{"compound": "ScPdCuGe2", "space_group": "I-4m2", "system": "-1.2% biaxial strain in the (001) plane", "method": "SevenNet-l3i5 (machine-learned potential)", "remark": "without LO-TO splitting", "top optical phonon [cm-1]": 305}
{"compound": "MnFe2Al3", "space_group": "P4/mmm", "system": "at 4 GPa", "method": "WC", "density of states within about 0.2 eV of the Fermi level [states/eV per atom]": 0.922, "spin polarisation near the Fermi level [%]": -71.69, "largest spin moment on one atom [μB]": 2.061}
{"compound": "Cd3Al3Sb3SO2", "space_group": "Cm, No. 8", "method": "HISS", "volume [Å³/atom]": 24}
{"compound": "zinc blende BeSe", "experiment": "smallest direct gap = 5.5 eV (zincblende, direct gap at zone centre)", "method": "CAM-B3LYP", "calculated smallest direct gap [eV]": 8.500}
{"compound": "In2Al2PAs3", "space_group": "P3m1, No. 156", "method": "PET-MAD-S 1.6 (machine-learned potential)", "volume [Å³/atom]": 25}
{"compound": "AlVO4", "space_group": "F-43m, No. 216", "system": "-2% biaxial strain in the (001) plane", "method": "CHGNet 0.3.0 (machine-learned potential)", "energy relative to the unstrained cell [meV/atom]": 2.481, "mean in-plane stress, positive in tension [GPa]": -0.947}
{"compound": "CdBeSSe", "space_group": "P3m1, No. 156", "method": "r2SCAN+D3(BJ)-ATM", "mean electronic relative permittivity": 5.703, "long-wavelength refractive index (mean over directions)": 2.388}
{"compound": "Cu3Sn", "space_group": "Pm-3m, No. 221", "method": "HSE06", "lowest optical phonon at the zone centre (negative if imaginary) [cm⁻¹]": 109.8}
{"compound": "C2HgN2S2", "space_group": "C2/m, No. 12", "system": "at 1.5 GPa", "experiment": "C2HgN2S2 (C2/m): a = 10.878, b = 4.042, c = 6.435 Å (single crystal, single-crystal diffraction, on the paper's own axes); C2HgN2S2 (monoclinic, C2/m) at ambient pressure: density = 3.71 g/cm³ (298 K)", "method": "HSE06+D3", "lattice constant a [Å]": 10.75, "lattice constant b [Å]": 3.895, "lattice constant c [Å]": 6.249, "density [g/cm³]": 4.024, "mean distance to the nearest neighbour [Å]": 1.481, "shortest distance from Hg to its first shell of neighbours [Å]": 2.421}
{"compound": "BaCaCdP2", "space_group": "Cmc21, No. 36", "method": "mBEEF", "remark": "doubtful: it includes the strain energy of another functional's geometry", "energy of formation [eV/atom]": -1.1}
{"compound": "GeSi10C", "space_group": "P3m1, No. 156", "system": "+1.5% biaxial strain in the (11-20) plane", "method": "r²SCAN", "lattice constant c [Å]": 18.72, "density [g/cm³]": 2.643, "mean distance to the nearest neighbour [Å]": 2.254, "shortest distance from C to its first shell of neighbours [Å]": 1.924, "longest distance from C to its first shell of neighbours [Å]": 1.924, "strain normal to the (11-20) plane [%]": -0.868}
{"compound": "CsRbMg3SiAs4", "space_group": "P2, No. 3", "system": "+4.5% shear strain between [010] and [100]", "method": "PBEsol", "remark": "without LO-TO splitting", "top optical phonon [cm-1]": 371}
{"compound": "Au4Ni3", "space_group": "I4/mmm", "method": "PBEsol", "density [g/cm³]": 16.14, "mean distance to the nearest neighbour [Å]": 2.561, "lattice constant a [Å]": 2.823, "lattice constant c [Å]": 24.88, "mean distance from the Ni site to its first shell of neighbours [Å]": 2.661}
{"compound": "GaAl3P2As2", "space_group": "Amm2, No. 38", "system": "at 6 GPa", "method": "revM06", "calculated band gap [eV]": 3.1}
{"compound": "Ta2Co", "space_group": "I4/mcm, No. 140", "method": "LDA", "density of states within about 0.2 eV of the Fermi level [states/eV per atom]": 0.798}
{"compound": "Li2HgSiSSe3", "space_group": "Cm, No. 8", "method": "PBEsol", "remark": "without LO-TO splitting", "top optical phonon [cm-1]": 490}
{"compound": "Ge2RuNbO6", "space_group": "R3, No. 146", "method": "PBEsol", "density of states within about 0.2 eV of the Fermi level [states/eV per atom]": 0.530, "largest spin moment on one atom [μB]": 0.000}
{"compound": "K2PtP2", "space_group": "Cmcm, No. 63", "method": "AM05", "calculated band gap [eV]": 0.6}
{"compound": "TlSbBr6", "space_group": "C2/m, No. 12", "method": "HISS", "calculated smallest direct gap [eV]": 2.049}
{"compound": "Mo5Sn", "space_group": "Cmmm, No. 65", "method": "r2SCAN+D3(BJ)", "volume [Å³/atom]": 16}
{"compound": "TaV4W", "space_group": "F-43m", "method": "r²SCAN", "density of states within about 0.2 eV of the Fermi level [states/eV per atom]": 0.320, "Drude plasma energy (mean over directions) [eV]": 3.397, "resistivity times mean free path, ρλ (mean over directions) [10⁻¹⁶ Ω m²]": 24.06}
{"compound": "TiFeNiAl", "space_group": "F-43m, No. 216", "method": "WC", "density of states within about 0.2 eV of the Fermi level [states/eV per atom]": 0.775, "mean Fermi velocity [10⁵ m/s]": 2.694, "spin polarisation near the Fermi level [%]": 3.64, "largest spin moment on one atom [μB]": 0.362}
{"compound": "HgCdC4N4S4", "space_group": "I-4", "system": "-3% uniaxial strain along [100]", "experiment": "unstrained HgCdC4N4S4 (I-4): band gap = 3.27 eV", "method": "LDA", "calculated smallest direct gap [eV]": 2.535}
{"compound": "Mn4Fe2AlPb", "space_group": "I4/mmm", "method": "r²SCAN", "remark": "doubtful", "elastic Debye temperature [K]": 349.1}